At the PBE0 level, Na2Mg(CO3)2 [R-3] shows a lattice parameter a of 4.932 Å and a unit-cell parameter c of 16.458 Å. In experiments on it, a = 4.938, c = 16.388 Å (298 K, synchrotron powder XRD). According to G₀W₀@HSE06, calcite-type GaBO3 [R-3c] (on the r2SCAN structure) has a computed direct band gap of 7.76 eV. According to r2SCAN+D4, Zn2Mo3O8 [P63mc] has a lattice parameter a of 5.751 Å and a unit-cell parameter c of 9.887 Å. As measured, it has a = 5.776 Å (synchrotron powder diffraction). According to vdW-DF2, trippkeite (copper(II) metaarsenite) (remark: without LO-TO splitting) has an ω_max(Γ) of 681 cm⁻¹. Experiment gives it a highest zone-centre phonon of 810 cm⁻¹ (micro-Raman). According to HSE06, lanthanum orthophosphate [P21/c] (structure relaxed at the r²SCAN level) has a computed electronic band gap of 7.49 eV. In the lab, it shows a band gap of 8.7 eV. At the r2SCAN level, Sr2Bi2O5 [Pnma] shows a formation energy per atom of -2.12 eV atom⁻¹. At the HSE06+D3 level, sylvanite AgAuTe4 shows a lattice parameter a of 8.821 Å, a lattice constant b of 4.381 Å, a unit-cell parameter c of 9.992 Å and a unit-cell angle β of 124.18 degrees. Measurements on AgAuTe4 (P2/c) find b = 4.478 Å (X-ray structure refinement, on the paper's own axes). According to PBE, rhombohedral antimony [R-3m] has a bulk modulus B0 of 34 GPa. As measured, it has a bulk modulus of 38.3 GPa (measurement temperature between 1 and 300 K). At the revPBE+D3 level, TmAu3 [Pmmn] shows a lattice parameter a of 4.914 Å, a lattice constant b of 5.955 Å and a unit-cell parameter c of 5.071 Å. In experiments on it, a = 5.068, b = 6.03, c = 4.93 Å (diffraction, on the paper's own axes). At the rVV10 level, rock-salt ytterbium monotelluride shows a formation energy per atom of -1.47 eV atom⁻¹. At the OFR2 level, cubic magnesium germanide shows a lattice parameter a of 6.314 Å. In the lab, it shows a = 6.378 Å (300 K). According to rev-vdW-DF2, klockmannite copper monoselenide has a lattice parameter a of 4.012 Å and a unit-cell parameter c of 17.401 Å. When CuSe (P63/mmc) is measured, a = 3.938, c = 17.25 Å (klockmannite). At the r2SCAN+D3 level, Hg7InS6Cl5 [P-1] shows a mean atomic volume of 25.3 Å^3/atom. In the lab, it shows a volume of 25.02 Å³/atom (293 K, diffraction). At the HSEsol level, Pb4(BO3)2(SO4) [P21/c] shows a mean atomic volume of 14.4 Å^3/atom. Measurements on Pb4(BO3)2(SO4) (P21/c) find a volume of 14.55 Å³/atom (294 K, diffraction). At the revPBE+D3 level, Ag8SiS6 [Pna21] (remark: it relaxed far from the starting structure) shows a formation energy per atom of -0.20 eV atom⁻¹. At the HSEsol level, orthorhombic ZnSiN2 [Pna21] shows a formation energy per atom of -0.99 eV atom⁻¹. According to LDA, B1 lithium chloride has an orientation-averaged shear modulus G of 27.6 GPa, a polycrystalline Young's modulus E of 67.5 GPa, a ν (polycrystalline) of 0.225, an elastic modulus C11 of 76.4 GPa, an elastic modulus C12 of 23.2 GPa and an elastic modulus C13 of 23.2 GPa. When it is measured, the shear modulus is 20.04 GPa (rock salt, 300 K, Hill average of single-crystal constants, ultrasonic pulse), the Young's modulus is 47.97 GPa (NaCl structure, polycrystal, 298 K, Voigt-Reuss-Hill average of single-crystal constants, from single-crystal elastic constants), the Poisson's ratio is 0.248 (rock salt, 295 K, Hill average of single-crystal constants, ultrasonic pulse), the C11 is 49.27 GPa (single crystal, 300 K) and the C12 is 23.1 GPa (single crystal, 300 K). At the vdW-DF-cx level, α-tungsten hexachloride shows a mean atomic volume of 26.1 Å^3/atom. In the lab, it shows a volume of 25.50 Å³/atom (diffraction). According to HSE06+D3, CaMn2O4 marokite has a Debye characteristic temperature of 636 K. At the r2SCAN level, beta-sodium ferrite shows a formation energy per atom of -1.78 eV atom⁻¹. Experimentally, it has a formation enthalpy of -698.3 kJ/mol (orthorhombic, 298 K). At the HSEsol level, chalcopyrite cadmium tin arsenide [I-42d] shows a mean atomic volume of 27.5 Å^3/atom. At the SCAN level, bertrandite Be4Si2O7(OH)2 shows a lattice parameter a of 8.667 Å, a lattice constant b of 15.152 Å and a unit-cell parameter c of 4.552 Å. Experiment gives it a = 8.713, b = 15.268, c = 4.568 Å (diffraction, on the paper's own axes). According to LDA, rock-salt EuTe [Fm-3m] has an elastic modulus C33 of 125 GPa, an elastic modulus C44 of 17.0 GPa and an elastic modulus C66 of 17.0 GPa. In the lab, it shows a C44 of 16.3 GPa (77.6 K). At the r2SCAN+rVV10, Reuss's bound at 300 K level, rock-salt strontium selenide [Fm-3m] shows a bulk modulus B0 of 45 GPa. Experimentally, it has a bulk modulus of 45 GPa (powder, high-pressure X-ray diffraction). According to B3LYP, AlB2-type scandium diboride has a mean atomic volume of 10.1 Å^3/atom. Experiment gives it a volume of 10.08 Å³/atom (diffraction). According to PBE+D3, RbSb [P212121] has a formation energy per atom of -0.41 eV atom⁻¹. As measured, it has a formation enthalpy of -100 kJ/mol (298.15 K, National Bureau of Standards selected value). According to r2SCAN+D4, half-Heusler ErPdBi has an elastic modulus C33 of 146 GPa, an elastic modulus C44 of 46.6 GPa and an elastic modulus C66 of 46.6 GPa. According to vdW-DF-cx, kosmochlor (NaCrSi2O6) (remark: in its own antiferromagnetic order) has a net magnetization of 0.00 μB per atom. At the r2SCANh level, CuSe3Br [Pmna] shows an elastic modulus C33 of 50.2 GPa, an elastic modulus C44 of 14.5 GPa and an elastic modulus C66 of 6.8 GPa. According to optB88-vdW, BGO (BGO) has an orientation-averaged shear modulus G of 42.4 GPa, a polycrystalline Young's modulus E of 102 GPa, a ν (polycrystalline) of 0.205, an elastic modulus C11 of 119 GPa, an elastic modulus C12 of 27.2 GPa and an elastic modulus C13 of 27.2 GPa. Experiment gives it a C11 of 115.8 GPa (single crystal, 298 K) and a C12 of 27 GPa (single crystal, 298 K). According to G₀W₀@r2SCAN, plus r2SCAN's shift by spin-orbit coupling, Ba6Al4(B6O13)(B6O14)(BO3)2 [P-1] (structure relaxed at the r²SCAN level) has a computed electronic band gap of 7.58 eV. At the rev-vdW-DF2 level, δ-tantalum mononitride [Fm-3m] shows a formation energy per atom of -1.02 eV atom⁻¹. In the lab, TaN (phase not stated) shows a formation enthalpy of -58.2 kcal/mol, or -1.26 eV/atom (298 K).